{"formula": "Sc2H2ClBr3", "sg": "P3m1", "xc": "PET-MAD-S 1.6+D3(BJ) (machine-learned potential)", "remark": "without LO-TO splitting", "maximum zone-center phonon frequency (no LO-TO splitting) [1/cm]": 1111}
{"formula": "Y3MgPt4Sb4", "sg": "P-43m", "xc": "PET-OMAD-S (machine-learned potential)", "V/N [Å3/atom]": 22.6}
{"formula": "MgSc2ZrO", "sg": "P4/mmm", "xc": "MACE-MPA-0 (machine-learned potential)", "Voigt–Reuss–Hill shear modulus [GPa]": 53.76, "VRH-averaged elastic modulus E [GPa]": 137.2, "elastic stiffness c11 [GPa]": 142.3, "elastic stiffness c12 [GPa]": 79.57, "elastic stiffness c13 [GPa]": 77.94, "elastic stiffness c33 [GPa]": 163.0}
{"formula": "PbHg2ZnS4", "sg": "I-42m", "xc": "optB88-vdW", "V/N [Å3/atom]": 26.2}
{"formula": "TiCoMo", "sg": "Imma", "xc": "DFT-PBEsol", "Debye temperature (elastic) [K]": 416.1}
{"formula": "Ba3Pd3Zn3Ga2Si", "sg": "Cm", "xc": "optPBE-vdW", "remark": "doubtful", "mixing enthalpy with respect to R3m BaPdZnGa and R3m BaPdZnSi [meV per atom]": 3.159}
{"formula": "YAlN2", "sg": "P3m1", "case": "+1.5% [1-100] uniaxial strain", "xc": "DFT-HSE06", "calculated minimum direct band gap [eV]": 3.495}
{"formula": "BiGaO3", "sg": "Cm", "case": "at 3 GPa", "xc": "DFT-PBEsol", "remark": "without LO-TO splitting", "maximum zone-center phonon frequency (no LO-TO splitting) [1/cm]": 645}
{"formula": "YPd6Al", "sg": "P4/mmm", "xc": "MACE-MPA-0 (machine-learned potential)", "Voigt–Reuss–Hill shear modulus [GPa]": 48.40, "VRH-averaged elastic modulus E [GPa]": 129.9, "elastic stiffness c11 [GPa]": 186.8, "elastic stiffness c12 [GPa]": 110.5, "elastic stiffness c13 [GPa]": 117.2, "elastic stiffness c33 [GPa]": 171.3}
{"formula": "MgRuSn", "sg": "Pmmm", "xc": "DFT (LDA)", "remark": "without LO-TO splitting", "maximum zone-center phonon frequency (no LO-TO splitting) [1/cm]": 316}
{"formula": "ScRhTe", "sg": "F-43m", "xc": "PBEsol+DMFT", "largest long-lived d-shell local moment in the paramagnetic state [Bohr magnetons]": 0.016, "largest instantaneous d-shell moment m_inst [Bohr magnetons]": 1.102}
{"formula": "α-tin(II) sulfide", "case": "-1% [001] uniaxial strain", "xc": "PET-OMat-S (machine-learned potential)", "V/N [Å3/atom]": 25.6, "experiment": "unstrained SnS (Pnma): volume = 24.54 Å³/atom (diffraction)"}
{"formula": "Ga2AlBP4", "sg": "R3m", "case": "-0.75% (11-20) biaxial strain", "xc": "DFT-PBEsol", "remark": "doubtful", "mean clamped-ion dielectric constant": 10.15, "orientationally averaged refractive index in the long-wavelength limit": 3.186}
{"formula": "MgBeZn2S4", "sg": "R3m", "xc": "DFT-PBEsol", "Debye temperature (elastic) [K]": 384.3}
{"formula": "Al4RhNi", "sg": "I422", "xc": "DFT-r2SCAN", "ρ × λ parallel to the c axis [10⁻¹⁶ Ω m²]": 16.32}
{"formula": "In4AlP3Sb2", "sg": "Imm2", "case": "under 8 GPa pressure", "xc": "DFT-HSE06", "lowest ω_opt(Γ) (< 0 if imaginary) [1/cm]": 19.32}
{"formula": "CdIn2GeN4", "sg": "I-42m", "xc": "DFT-HSE06", "V/N [Å3/atom]": 14.3}
{"formula": "Pb3MgS3Se", "sg": "R3m", "xc": "mBJ", "electron band mass [m₀]": 0.34}
{"formula": "Tl2PtBr5Cl", "sg": "I4mm", "xc": "DFT-r2SCAN", "largest normal-mode wavenumber at the simulation cell's Brillouin-zone center [1/cm]": 311.4}
{"formula": "rocksalt aluminium phosphide", "xc": "DFT-r2SCAN", "V/N [Å3/atom]": 16.1}
{"formula": "CsRhSe2", "sg": "R3m", "xc": "QSGW", "calculated minimum direct band gap [eV]": 2.340}
{"formula": "Rb2LiIrBr6", "sg": "P-3m1", "xc": "DFT-PBEsol", "elastic stiffness c33 [GPa]": 21.24, "elastic stiffness c44 [GPa]": 1.55, "ν_H": 0.322, "polycrystalline longitudinal elastic wave velocity v_l [km s⁻¹]": 1.931, "polycrystalline transverse sound velocity [km s⁻¹]": 0.989, "Debye temperature (elastic) [K]": 106.7}
{"formula": "Cr3MoRu2", "sg": "R-3m", "xc": "HSE12s", "K_0 [GPa]": 298}
{"formula": "InSH", "sg": "P-6m2", "xc": "DFT-HSE06", "V/N [Å3/atom]": 14.3}
{"formula": "InAlBP3", "sg": "P3m1", "xc": "DFT (LDA)", "E_f [eV atom⁻¹]": -0.10}
{"formula": "Ti2TaNbGe2", "sg": "P-4m2", "xc": "MS1", "calculated band gap E_g [eV]": 0.00}
{"formula": "MoIr2Cu", "sg": "I4/mmm", "xc": "optB86b-vdW", "average DOS within approximately ±0.2 eV of the Fermi level [states/eV per atom]": 0.554, "mean Fermi velocity ⟨v_F⟩ [10⁵ m/s]": 5.057}
{"formula": "Li2CdSn", "sg": "F-43m", "xc": "DFT-r2SCAN", "lowest ω_opt(Γ) (< 0 if imaginary) [1/cm]": 126.5}
{"formula": "alpha-titanium", "sg": "P63/mmc", "case": "+1.5% (10-10) biaxial strain", "xc": "DFT-HSE06", "average DOS within approximately ±0.2 eV of the Fermi level [states/eV per atom]": 0.572, "mean Fermi velocity ⟨v_F⟩ [10⁵ m/s]": 4.127}
{"formula": "Al5N2P2As", "sg": "R3m", "case": "-3% strain along [1-100], no Poisson relaxation", "xc": "optB88-vdW", "average DOS within approximately ±0.2 eV of the Fermi level [states/eV per atom]": 0.054}
{"formula": "AlGaN2", "sg": "P-4m2", "case": "3 + 3 superlattice", "xc": "G0W0+BSE", "BSE refractive index at 589 nm": 2.213}
{"formula": "VCrIr3Fe3", "sg": "P-6m2", "xc": "DFT-r2SCAN", "remark": "doubtful", "average DOS within approximately ±0.2 eV of the Fermi level [states/eV per atom]": 0.845}